At the N12-SX level, a 2D slab of Sb<sub>4</sub>STe<sub>5</sub> in C2/m (1 layer) shows an ionization energy of 4.82 eV.

At the DFT-HSE06 level, Ru<sub>3</sub>PtAl<sub>4</sub>(11-20) in R-3m (10.5 Å film) shows a density of states within about 0.2 eV of the Fermi level of 0.240 states/eV per atom.

According to r2SCAN50, Ti<sub>Cu</sub> in chalcopyrite copper aluminum diselenide in I-42d (1 in 10) (remark: doubtful) has a calculated widest gap near the Fermi level of 3.296 eV and a net spin moment of the cell of 3 μB. In the lab, undoped CuAlSe2 (I-42d) shows a band gap of 2.67 eV (295 K).

At the r2SCAN+rVV10 level, the (110) surface of RbAgC2 in P4/mmm (9.5 Å film) shows a surface energy of 0.22 J/m².

According to DFT-PBEsol, Ca<sub>3</sub>RhCu(001) in Pmmn (12.9 Å film) has a work function of 3.31 eV.

At the Hartree-Fock level, MnHg<sub>15</sub>S<sub>16</sub> in I-43m shows a largest spin moment on one atom of 4.706 μB.

At the DFT-HSE06 level, Mg<sub>4</sub>SeTe<sub>3</sub>(11-20) in R3m (11.2 Å film) shows a calculated band gap of 3.23 eV.

According to PET-OMat-S+D3(BJ) (machine-learned potential), a neutral Sr vacancy in SrIn2N2 in P63/mmc (40-atom cell, from the pure elements) has a formation energy of 3.91 eV.

According to DFT (LDA), neutral v<sub>Rb</sub> in Rb<sub>2</sub>Zn<sub>2</sub>OS<sub>2</sub> in C2/m (28-atom cell, from the pure elements) (remark: doubtful: it includes the strain energy of another functional's geometry) has a formation energy of 4.03 eV.

According to DFT-HSE06, P<sub>S</sub> (2-fold site) in a sheet of tin sesquisulfide (1 in 18) has a calculated widest gap near the Fermi level of 0.811 eV and a calculated gap between filled and empty levels of 0.000 eV.

According to DFT-HSE06, neutral v<sub>In</sub> (next to 1 As and 3 P) in In<sub>4</sub>P<sub>3</sub>As in I2<sub>1</sub>2<sub>1</sub>2<sub>1</sub> (32-atom cell) has a calculated widest gap near the Fermi level of 0.877 eV and a calculated gap between filled and empty levels of 0.000 eV.

At the DFT-r2SCAN level, neutral Pd<sub>La</sub> in LaPdIn in P31m (27-atom cell) shows a density of states within about 0.4 eV of the Fermi level of 0.622 states/eV per atom.